Mn3AgN (P-4m2) / vdW-DF-cx / magnetic moment 0.00 Bohr magnetons per atom
CrVTe4 (P2/m), +3.6% shear strain between [010] and [001] / rev-vdW-DF2 / magnetic moment 0.60 Bohr magnetons per atom
CdMnTi2O6 (R3), +1.5% biaxial strain in the (0001) plane / LDA / magnetic moment 0.50 Bohr magnetons per atom
Sr2RuCrO6 (I4/m) / PBE+U / magnetic moment 0.00 Bohr magnetons per atom
Ba3ScVO6 (C2/c) / r2SCAN / magnetic moment 0.18 Bohr magnetons per atom
Na2CoRuO4 (C2/m), +2.4% biaxial strain in the (100) plane / HSE06 / magnetic moment 0.62 Bohr magnetons per atom
Mn2OS (P21/m), -0.8% biaxial strain in the (100) plane / PBEsol / magnetic moment 0.00 Bohr magnetons per atom
FeCo2Cu (P4/mmm), on the lattice of FeCo2Pd / LDA / magnetic moment 1.45 Bohr magnetons per atom
MnAs (P63/mmc), started as wurtzite / LDA (remark: not the ground state) / magnetic moment 1.24 Bohr magnetons per atom; vs observed: saturation moment per atom = 1.7 μB (NiAs type, 0 K)
WVO4 (P21/c), spins ferromagnetic / vdW-DF-cx / magnetic moment 0.15 Bohr magnetons per atom
MnNiCl4, 2D sheet / HSE06 / magnetic moment 1.17 Bohr magnetons per atom
AgCuCoSn (F-43m), at 5 GPa / PBEsol (remark: doubtful) / magnetic moment 0.00 Bohr magnetons per atom
CaMn3Si4O12 (Im-3) / PBE+U / magnetic moment 0.25 Bohr magnetons per atom
Co2PtAl2 (I4/mmm) / PBEsol / magnetic moment 0.53 Bohr magnetons per atom
HfZr2VN4 (Pmm2), -1.2% uniaxial strain along [010] / PBE / magnetic moment 0.18 Bohr magnetons per atom
Mn2FeCoNi12 (I4/mmm) / PBEsol / magnetic moment 1.14 Bohr magnetons per atom
MnSe2O6 (P21/c), +3% uniaxial strain along [001], other dimensions held / r2SCAN / magnetic moment 0.33 Bohr magnetons per atom
CuFe (P-6m2), -3% biaxial strain in the (10-10) plane, other dimensions held / PBEsol / magnetic moment 1.10 Bohr magnetons per atom; vs observed: unstrained CuFe (alloy, Fm-3m): saturation moment per atom = 1.162 μB (0 K, saturation magnetization)
CoRh2 (Fm-3m) / optB86b-vdW / magnetic moment 0.99 Bohr magnetons per atom
SnVS4, 2D sheet / HSE06 / magnetic moment 0.16 Bohr magnetons per atom
VMnNiSi (F-43m), at 16 GPa / LDA (VWN) / magnetic moment 0.00 Bohr magnetons per atom
Fe4PtNi3 (P4/mmm), +6.75% shear strain between [001] and [110] / PBEsol / magnetic moment 1.60 Bohr magnetons per atom
Sr2TiVO6 (P4/mmm), +2.25% shear strain between [100] and [001] / r2SCAN / magnetic moment 0.10 Bohr magnetons per atom
awaruite (Ni3Fe) / PBE / magnetic moment 1.16 Bohr magnetons per atom; vs observed: saturation moment per atom = 1.183 μB (magnetic induction)